First-principles data

1. Li2SnN2 (space group P-3m1): r²SCAN static dielectric constant κ 16.1
2. Ba1 Br1 O6 Rb1 Sr1 (space group No. 160), at the lattice parameters of RbBaSrO6I: r²SCAN static dielectric constant κ 11.9
3. Al1 Nb1 O4 (space group No. 15): GGA-PBEsol static dielectric constant κ 26.6 [observed: Al1 Nb1 O4 (C2/m): static permittivity 12 (ceramic, at microwave frequency)]
4. LuInC3N6 (space group R3): GGA-PBEsol static dielectric constant κ 9.2
5. Se1 Zn1, -1.5% [001] uniaxial strain: LDA (remark: doubtful) static dielectric constant κ 10.0 [observed: unstrained Se1 Zn1 (F-43m): static permittivity 9]
6. Bi1 Ca1 O3 (space group No. 146): r2SCAN+D3(BJ)-ATM static dielectric constant κ 17.8
7. Ba1 O1 S1 Zn1 (space group No. 186): GGA-PBEsol static dielectric constant κ 12.1
8. CdIn2S4 (space group I-42m): GGA-PBEsol (remark: doubtful) static dielectric constant κ 9.9 [observed: CdIn2S4 (Fd-3m): static permittivity 17]
9. Ba1 O6 Se2 Sr1 (space group No. 148): r²SCAN static dielectric constant κ 10.5
10. ordered AlP0.5As0.5 (space group No. 166): GGA-PBEsol (remark: doubtful) static dielectric constant κ 14.4
11. Ag2 In3 Li1 O6 (space group No. 12): GGA-PBEsol (remark: doubtful) static dielectric constant κ 9.9
12. Ca2 La1 Nb1 O6 (space group No. 148): r²SCAN static dielectric constant κ 36.7 [observed: Ca2 La1 Nb1 O6 (P21/c): static permittivity 20.6 (ceramic, at 9.4 GHz)]
13. Al1 Cu2 Ga1 Te4 (space group No. 82): GGA-PBEsol (remark: doubtful) static dielectric constant κ 13.8
14. Be1 Mg3 S3 Se1 (space group No. 8): GGA-PBEsol static dielectric constant κ 7.8
15. bronze-phase TiO2, ε = +1.5% along [001], all other strain components zero: r²SCAN static dielectric constant κ 30.7 [observed: unstrained TiO2 (rutile, P42/mnm): static permittivity 100 (ceramic)]
16. ordered In0.25Al0.75P (space group No. 156), +4.5% shear, axes [0001] and [1-100]: r²SCAN static dielectric constant κ 10.2
17. Ba1 Bi1 I1 O2 (space group No. 107): r²SCAN static dielectric constant κ 26.8
18. Li2 O1 (space group No. 62): r²SCAN static dielectric constant κ 13.1 [observed: Li2 O1 (Fm-3m): static permittivity 8.06 (by infrared reflectivity, on a single crystal)]
19. I3 In2 Na1 (space group No. 71), biaxially strained by -3% in the (010) plane: GGA-PBEsol static dielectric constant κ 17.2
20. Bi1 Lu2 O6 Sb1 (space group No. 146), +1% equibiaxial strain in (0001), other strain components zero: r²SCAN (remark: doubtful) static dielectric constant κ 9.4
21. Br6 In1 Mg1 Rb1 (space group No. 149), at the lattice parameters of RbCdInBr6: r²SCAN static dielectric constant κ 6.4
22. ordered Al0.75In0.25As (space group No. 215), at 1.5 gigapascals: BLYP (remark: doubtful) static dielectric constant κ 13.3
23. Al4 As3 In2 P3 (space group No. 156): r2SCAN+D4 static dielectric constant κ 10.7
24. LiNbO2 (space group P63/mmc), -2% biaxial strain in the (10-10) plane: r²SCAN static dielectric constant κ 13.9